DFT results

## MoSeTe (R3m, #160), ε_biax = +1.5% in the (0001) plane
rev-vdW-DF2 results
V/N: 23.3 Å³/atom

## Sc₄RuIr₃ (I4/mmm, #139)
PET-OMat-S (machine-learned potential) results
V/N: 16.7 Å³/atom

## Ag₄HfTe₃S (Cm, #8)
GGA-PBEsol results
V/N: 27.1 Å³/atom

## lithium fluorosulfonate (LiSO₃F) (C2/m, #12)
r2SCAN+D3(BJ) results
V/N: 12.3 Å³/atom
experiment: volume 13.50 Å³/atom (diffraction)

## Y₂SiMoO₈ (I4̄, #82), ε_biax = +1.2% in the (001) plane
SevenNet-0+D3(BJ) (machine-learned potential) results
V/N: 11.9 Å³/atom

## BaSnZr₂O₆ (Imm2, #44)
GGA-PBEsol results
V/N: 14.5 Å³/atom

## SnGeSi (C2/m), -1.6% biaxial strain in the (100) plane
r²SCAN results
V/N: 24.9 Å³/atom

## La₅ScIn₂N₂ (I4/mmm, #139)
TM results
V/N: 25.0 Å³/atom

## ThCr2Si2-type SrCo₂Si₂, ε_biax = +1% in the (001) plane
MACE-MPA-0 (machine-learned potential) results
V/N: 16.9 Å³/atom

## Cr3Fe3Ir2N2 (Fmmm)
PET-OMat-S (machine-learned potential) results
V/N: 11.1 Å³/atom

## lead diselenide (PbSe₂) (I4/mcm, #140), ε_biax = +1.5% in the (001) plane
LDA results
V/N: 25.8 Å³/atom

## NbV2C2 (R-3m)
OFR2 results
V/N: 11.0 Å³/atom